Simulation summary

PBE+D3(BJ) predicts that an isolated sheet of ordered W₀.₅Mo₀.₅Te₂ in Pmn2₁ (1-layer slab) (remark: doubtful: the result may have an error that comes from the set-up or the analysis) has a WF of 4.42 eV.
PBEsol predicts that an isolated sheet of LiO₄Br has a conduction band minimum below the vacuum level of 4.94 eV.
LDA predicts that VTi₂Zr₂N₅ in Imm2 (remark: doubtful: it includes the strain energy of another functional's geometry) has a heat of formation of -2.02 eV atom⁻¹.
r²SCAN+rVV10 gives selenium-site chlorine (site 4 of 4) in WTaSe₄ in P3̄m1 (1-in-24 replacement) (remark: doubtful: it includes the strain energy of another functional's geometry) a ΔE_sub of -0.99 eV.
vdW-DF gives the neutral sulfur vacancy in Hf₂SSeTe₂ in P3m1 (24-atom simulation cell) an electronic DOS in a window of about ±0.4 eV centered on the Fermi energy of 0.343 states/eV per atom.
PBEsol predicts that a (100) slab of Co₄Fe in C2/m (10.7 Å thick film) has a surface formation energy of 2.90 J/m^2.
PBEsol predicts that a neutral Mg vacancy in MgZnO2 in R-3m (under +2.4% of biaxial strain in the (0001) plane ({111} on the underlying cubic axes), 28-atom cell) has an average displacement of first-nearest-neighbor atoms away from the defect site of 0.193 angstrom and a largest displacement magnitude among host-lattice atoms of 0.196 angstrom.
PBEsol predicts that an isolated sheet of ZrSSe has an a-axis lattice constant of 3.686 angstrom, a lattice constant b of 6.389 angstrom, an average nearest-neighbor distance of 2.589 angstrom, a separation of the outermost nuclei along the surface normal of 3.025 angstrom and a mean nearest-neighbour (NN) distance of selenium for a coordination number of 3 of 2.684 angstrom.
PBE gives Nb in Im3̄m an electronic DOS in a window of about ±0.2 eV centered on the Fermi energy of 1.531 states/eV per atom and an average Fermi velocity of 5.542 10⁵ m/s.
PBEsol predicts that a neutral Ge vacancy in GeSi7 in R3 (32-atom cell, Si-rich) has an energy of formation of 2.66 eV.
Experimentally, bulk SrSiN2 (P21/c) has a band gap of 4.2 eV (powder, diffuse reflectance). HSE06@PBE predicts that a (010) slab of SrSiN₂ in P2₁/c (7.3 Å thick film) has a theoretical smallest direct gap of 3.074 eV.
PBE gives silicon-site boron (site 2 of 2) in Ge₆Si in Cm (1-in-6 replacement) (remark: doubtful) a ΔE_sub of 0.96 eV.
PET-OMat-S (machine-learned potential) gives Al₃Cu₂Ni in P3̄m1 a heat of formation of -0.36 eV atom⁻¹.
PBEsol predicts that neutral cadmium on the magnesium site in ordered Mg₀.₅Cd₀.₅S in P3m1 (36-atom simulation cell) has a theoretical largest energy gap near the Fermi level of 1.843 eV and a theoretical energy of the lowest unoccupied state relative to the highest occupied state of 1.843 eV.
PBE predicts that Al3Ga5As8 in Cm has a hole effective mass m_h* harmonically averaged over directions of 0.115 mₑ.
WC predicts that a (001) film of Fe (about 7 Å thick, with Mn for the outermost Fe) has an electronic DOS in a window of about ±0.2 eV centered on the Fermi energy of 1.014 states/eV per atom, a spin polarization near the Fermi level of 46.39 % and a largest atomic spin magnetic moment of 3.402 μ_B.
HSE06@PBE predicts that a (112̄0) slab of BeHgCdTe₃ in P3m1 (4.5 Å thick film) has an ionisation energy of 5.85 eV.
PBE gives neutral interstitial nitrogen in WN in P6₃/mmc (32-atom cell, N-rich growth conditions) (remark: doubtful: it includes the strain energy of another functional's geometry) an energy of formation of 5.57 eV.
PBE gives CoAl2 in P-3m1 an electronic DOS in a window of about ±0.4 eV centered on the Fermi energy of 0.628 states/eV per atom, a spin polarization near the Fermi level of -18.87 % and a largest atomic spin magnetic moment of 0.602 μ_B.
MACE-MPA-0 (machine-learned potential) predicts that a (100) slab of NiPt₂Co₄ in C2/m (12.7 Å thick film) has a surface formation energy of 2.14 J/m^2.
PET-MAD-S 1.6+D3(BJ) (machine-learned potential) predicts that SnSSe in P3m1 has a volume of 24.4 Å³ per atom.
r2SCAN gives In3PAsSb in Imm2 a heat of formation of -0.30 eV atom⁻¹.
LDA gives a (112̄0) slab of GeSi₅ in P3m1 (3.9 Å slab, dangling bonds saturated with H) a conduction band minimum below the vacuum level of 2.88 eV.
LDA predicts that an isolated sheet of Sn₃GeTeS₃Se₄ has a heat of formation of -0.24 eV atom⁻¹.